DFT results

Task: estimate the GGA-PBEsol result for O9 Si4 Sr1 in P-6c2.
Answer: volume 11.9 Å³/atom

Task: estimate the r²SCAN result for Au2 Cu1 Ge1 La4 in Pmm2.
Answer: volume 27.2 Å³/atom

Q: What does vdW-DF3-opt2 give for TaOs3 in Pm-3m?
A: The volume is 14.9 Å³/atom.

Q: What does GGA-PBEsol give for Sn3Si5Ge8 in R3m?
A: The volume is 23.9 Å³/atom.

Q: What does r²SCAN give for Ag5 Ba2 S6 Y1 in C2/m?
A: The volume is 23.3 Å³/atom.

Q: What does GGA-PBEsol give for Au1 Br1 Cs2 in R-3m?
A: The volume is 45.8 Å³/atom.

Task: estimate the r2SCAN-L result for Mg2 O4 Si1 in P-3m1.
Answer: volume 10.4 Å³/atom
Measurements on Mg2 O4 Si1 (Pnma) find a volume of 10.37 Å³/atom (295 K, diffraction).

Q: What does AM05 give for Tl2MgSiS4 in I-42m?
A: The volume is 23.7 Å³/atom.

Q: What does SCAN+rVV10 give for Al6 As2 P1 Sb3 in P3m1 ((0001) in-plane biaxial strain of -1.5%)?
A: The volume is 24.8 Å³/atom.

Task: estimate the SevenNet-0+D3(BJ) (machine-learned potential) result for beta-GaS in P63/mmc (ε_[11-20] = +1%, uniaxial).
Answer: volume 21.3 Å³/atom
Measurements on unstrained GaS (P63/mmc) find a volume of 21.57 Å³/atom (diffraction).

Task: estimate the rev-vdW-DF2 result for Bi2 La2 Lu2 P1 Sb1 in P2/m.
Answer: volume 30.6 Å³/atom

Q: What does r²SCAN give for Au2 Cd3 Ir1 in P4/mmm?
A: The volume is 18.0 Å³/atom.